Computed values

GGA-PBEsol predicts that Zr3CdN (Pm-3m) has a logarithmic average phonon frequency ω_log of 15.9 meV, a clean-limit London penetration depth of 70 nm, a ξ_0 (clean limit) of 1192 nm and a λ⟨ω²⟩ of 187 meV².

r²SCAN gives Ho9Ti6TaO28 (R-3m) a high-frequency dielectric constant of 5.06, a wavenumber of the lowest optical phonon at the Γ point of -76 cm-1 and a maximum phonon frequency ω_max at Γ (with NAC) of 836 cm-1.

r²SCAN+rVV10 gives SrRh2BP (I4mm) a density of 6.63 g cm⁻³, a decomposition energy (negative if stable) of 26 meV/atom, a cohesive energy per atom of 5.53 eV atom⁻¹ and a N(E_F) of 0.25 per eV per atom.

GGA-PBEsol predicts that CsYHg4 (P6/mmm) has a ρ(300 K) for 8 nm × 8 nm wire of 80.0 uOhm cm.

r²SCAN predicts that Na3YF6 (Pmn21) (spin-unpolarized) has a density of 3.36 g cm⁻³ and a cohesive energy per atom of 4.77 eV atom⁻¹.

r²SCAN predicts that L21 ThAu2In has an average volume per atom of 23 Å^3/atom. Experiment gives it a volume of 22.09 Å³/atom (diffraction).

r²SCAN gives La3Lu2Ge3 (P63/mcm) a max. atomic moment of 0.17 μ_B, a spontaneous magnetization of 0.11 T, an absolute spin polarisation at the Fermi level of 16 % and an E(lowest non-FM order) − E(FM) of 9.5 meV per magnetic atom.

GW (G₀W₀@r²SCAN) gives GaS (R-3m) a calculated energy gap of 2.8 eV. Measurements on GaS (3-layer polytype, R-3m) find a band gap of 2.55 eV (film, room-temperature photoluminescence).

r²SCAN gives CaMg4Pd (Cmcm) an average volume per atom of 24 Å^3/atom.

PBEsol, at 300 K with vibrations gives Y3Ru (Pnma) a finite-temperature volume V at 300 K (DFT-PBEsol, vibrations included) of 25.92 Å^3/atom.

r²SCAN gives NaMgN (Pnma) a density of 2.78 g cm⁻³, a decomposition energy (negative if stable) of 143 meV/atom and a cohesive energy per atom of 2.93 eV atom⁻¹.

r²SCAN gives BaMoO4 (P-6) a density of 4.04 g cm⁻³, a decomposition energy (negative if stable) of 158 meV/atom and a cohesive energy per atom of 5.77 eV atom⁻¹. When BaMoO4 (I41/a) is measured, the density is 4.975 g/cm³ (298 K).